r²SCAN predicts that the (110) surface of L10 PdPt [P4/mmm] (13.6 Å film) has a surface energy per unit area of 1.9 J m-2.

r²SCAN gives the (100) FeNi$_2$ surface [I4/mmm, No. 139] (thickness t = 3.8 Å) (remark: doubtful: it includes the strain energy of another functional's geometry) a surface energy per unit area of 2.5 J m-2.

PET-MAD-S 1.6 (machine-learned potential) gives the (11$\bar{2}$0) PtSeTe surface [P3m1, No. 156] (thickness t = 7.8 Å) a surface energy per unit area of 1.0 J m-2.

PBE gives the (010) ZrHfO$_4$ surface [Pmmn, No. 59] (thickness t = 3.5 Å) (remark: doubtful: it includes the strain energy of another functional's geometry) a surface energy per unit area of 0.9 J m-2.

PBEsol gives the (110) Sr$_2$HfSiO$_6$ surface [Fm$\bar{3}$m, No. 225] (thickness t = 8.2 Å) a surface energy per unit area of 2.4 J m-2.

r²SCAN gives the (001) Hf$_3$C$_2$N surface [I4/mmm, No. 139] (thickness t = 13.7 Å) (remark: doubtful: it includes the strain energy of another functional's geometry) a surface energy per unit area of 2.0 J m-2.

PET-OMAD-S (machine-learned potential) predicts that the (110) surface of γ-CuI [F-43m] (18.9 Å film) has a surface energy per unit area of 0.2 J m-2.

PBE predicts that the (110) MnSb$_4$ surface [C2/m, No. 12] (thickness t = 7.9 Å) has a surface energy per unit area of 0.6 J m-2.

PBE predicts that the (11$\bar{2}$0) HgZnTe$_2$ surface [P3m1, No. 156] (thickness t = 6.8 Å) has a surface energy per unit area of 0.1 J m-2.

PBE predicts that the (101) Cu$_2$GeSe$_4$ surface [I$\bar{4}$2m, No. 121] (thickness t = 4.8 Å) (remark: doubtful: it includes the strain energy of another functional's geometry) has a surface energy per unit area of 0.3 J m-2.

PET-OMat-S (machine-learned potential) predicts that the (11$\bar{2}$0) In$_2$PSb surface [R3m, No. 160] (thickness t = 6.6 Å) has a surface energy per unit area of 0.4 J m-2.

PBEsol predicts that the (11$\bar{2}$0) GaAl$_2$P$_3$ surface [P3m1, No. 156] (thickness t = 7.7 Å) has a surface energy per unit area of 0.9 J m-2.

MACE-MPA-0 (machine-learned potential) gives the (100) surface of beta-Ga2O3 [C2/m] (11.9 Å film) a surface energy per unit area of 0.4 J m-2.

MEAM (force field) gives the (001) face-centered cubic platinum surface (thickness t = 9.9 Å) a surface energy per unit area of 2.3 J m-2. In the lab, Pt (Fm-3m) shows a mean surface energy of 2.49 J/m² (by extrapolating the liquid's surface tension to 0 K).

PET-MAD-S 1.6 (machine-learned potential) predicts that a (100) slab of gallium antimonide (GaSb) [I$\bar{4}$m2, No. 119] (thickness t = 8.3 Å) has a surface energy per unit area of 0.5 J m-2.

PBE predicts that the (100) surface of ZrO2 [Pca21] (10.5 Å film) (remark: doubtful: it includes the strain energy of another functional's geometry) has a surface energy per unit area of 1.2 J m-2. Measurements on ZrO2 (monoclinic, P21/c) find a mean surface energy of 3.4 J/m² (surface enthalpy, anhydrous surface, averaged over facets, calorimetry on nanoparticles).

MACE-MPA-0+D3(BJ) (machine-learned potential) predicts that the (010) surface of GaAl2PAs2 [Imm2] (18.0 Å film) has a surface energy per unit area of 0.9 J m-2.

PET-OMat-S (machine-learned potential) predicts that the (111) antifluorite rubidium sulfide surface (thickness t = 4.5 Å) has a surface energy per unit area of 0.2 J m-2.

WC predicts that the (100) PbSn surface [Pmma, No. 51] (thickness t = 11.9 Å) (remark: doubtful: it includes the strain energy of another functional's geometry) has a surface energy per unit area of 0.5 J m-2.

r²SCAN predicts that the (11-20) surface of NaHFCl [R3m] (6.1 Å film) has a surface energy per unit area of 0.2 J m-2.

PBEsol predicts that the (010) surface of TiIrO4 [Cmmm] (12.9 Å film) has a surface energy per unit area of 1.0 J m-2.

LDA predicts that the (11$\bar{2}$0) YSc surface [P$\bar{6}$m2, No. 187] (thickness t = 10.3 Å) (remark: doubtful: it includes the strain energy of another functional's geometry) has a surface energy per unit area of 1.3 J m-2.

PBEsol gives the (100) Ti$_4$CN surface [Cmmm, No. 65] (thickness t = 3.5 Å) (remark: doubtful: it includes the strain energy of another functional's geometry) a surface energy per unit area of 2.9 J m-2.

PBEsol predicts that the (110) WMoSi$_4$ surface [Cmme, No. 67] (thickness t = 5.9 Å) has a surface energy per unit area of 2.8 J m-2.

PBE gives the (10$\bar{1}$0) CoCu surface [P$\bar{3}$m1, No. 164] (thickness t = 4.4 Å) a surface energy per unit area of 1.8 J m-2.

PBE+D3 predicts that the (11$\bar{2}$0) GaAl$_2$Sb$_3$ surface [P3m1, No. 156] (thickness t = 8.8 Å) (remark: doubtful: it includes the strain energy of another functional's geometry) has a surface energy per unit area of 0.6 J m-2.

PBEsol gives the (100) PtNiGe$_2$ surface [Pmn2$_1$, No. 31] (thickness t = 3.6 Å) (remark: doubtful: it includes the strain energy of another functional's geometry) a surface energy per unit area of 1.1 J m-2.

LDA predicts that the (0001) trigonal tellurium surface (thickness t = 9.9 Å) has a surface energy per unit area of 0.5 J m-2.

PBE gives a (010) slab of lutetium tantalate (LuTaO$_4$) [Pc, No. 7] (thickness t = 10.2 Å) a surface energy per unit area of 0.6 J m-2.

LDA gives a (11$\bar{2}$0) slab of zincite (zinc oxide) (thickness t = 9.9 Å) (remark: doubtful: it includes the strain energy of another functional's geometry) a surface energy per unit area of 1.1 J m-2.

MACE-MPA-0 (machine-learned potential) predicts that the (11$\bar{2}$0) Cd$_2$SeTe surface [R3m, No. 160] (thickness t = 4.5 Å) has a surface energy per unit area of 0.2 J m-2.

PET-OMat-S (machine-learned potential) predicts that the (100) LaFeSi surface [P4/nmm, No. 129] (thickness t = 4.0 Å) has a surface energy per unit area of 1.2 J m-2.